First-principles data

compound	symmetry	case	method	remark	result	experiment
C18H8N4O2	C2/m	-	B1WC	-	theoretical minimum direct band gap 2.808 eV	-
SrLaO₄	Cm, No. 8	-	LDA	-	density of electronic states g(E) within roughly 0.4 eV on either side of the Fermi level 0.970 states/eV per atom	-
SrV₂O₅	Pmmn, No. 59	-	HSE06	doubtful	harmonic mean of the directional hole effective masses 6.054 m₀	-
Pb₃CdSe₄	Amm2, No. 38	at 2 GPa	TASK	-	strong-absorption onset (α = 10 μm⁻¹) 2.307 eV; 589 nm reflectivity 37.63 %; real refractive index (589 nm) 4.168; real refractive index (193 nm) 1.209; imaginary refractive index (193 nm) 2.022	-
HfTe	P6₃/mmc, No. 194	-	PBEsol	-	density of electronic states g(E) within roughly 0.2 eV on either side of the Fermi level 0.306 states/eV per atom	-
C₆H₃I₂NSe₃	P1̄, No. 2	+1.5% uniaxial strain along [010]	r²SCAN+D3(BJ)	-	longest I–X distance (X = first-shell neighbor) 2.106 Å; ⟨ε⊥⟩ -0.316 %	-
Hf₆Co₄Cu₅Au	Amm2, No. 38	-	PBEsol	-	density of electronic states g(E) within roughly 0.4 eV on either side of the Fermi level 0.731 states/eV per atom	-
C₄H₃N₃	Pc, No. 7	+4.5% uniaxial strain along [001], other dimensions held	r²SCAN+D3(BJ)	-	elastic strain energy 3.225 meV per atom; uniaxial stress (tension positive) 1.964 GPa	-
AgCrP2S6	P2/c	-	LDA	not the ground state	theoretical electronic band gap 0.6 eV	optical gap = 1.32 eV (300 K, absorption onset from transmission and reflection)
CaPd₄O₈	R3̄m, No. 166	+1.5% biaxial strain in the (0001) plane	BEEF-vdW	doubtful: the average over energy may be far from the value at the Fermi level itself, and can even change the other way	density of electronic states g(E) within roughly 0.4 eV on either side of the Fermi level 0.754 states/eV per atom	-
SrLa2Cu3Ag3	P-62m	+0.8% uniaxial strain along [11-20]	PET-MAD-S 1.6 (machine-learned potential)	-	cell volume per atom 23 Å^3/atom	-
Nb3TiGe2Sn2	P3m1	-	PBEsol	-	C33 181.8 GPa; C44 126.8 GPa; ν_VRH 0.322; polycrystalline longitudinal sound velocity 5.106 km/s; isotropic aggregate VS 2.618 km/s; Debye temperature ΘD from the average sound velocity 326.3 K	-
ordered HgSe₀.₇₅S₀.₂₅	Pm, No. 6	-	LDA	doubtful: the cells may differ in a second way, such as a distortion that only some of them made, so their differences needn't come from the stated change	589 nm reflectivity 36.29 %	-
Ni₅Si	P6̄2m, No. 189	-	SCAN	doubtful: it includes the strain energy of another functional's geometry	ΔHf -0.3 eV atom⁻¹	-
MnAu₂In	Pmmm, No. 47	-	PBEsol+DMFT	-	maximum long-time d-shell magnetic moment in the paramagnetic phase 3.724 μ_B; largest equal-time local magnetic moment of any d shell 3.819 μ_B	-
FeGa₂	Fddd, No. 70	-	PBEsol+DMFT	-	maximum long-time d-shell magnetic moment in the paramagnetic phase 0.169 μ_B; largest equal-time local magnetic moment of any d shell 1.761 μ_B	-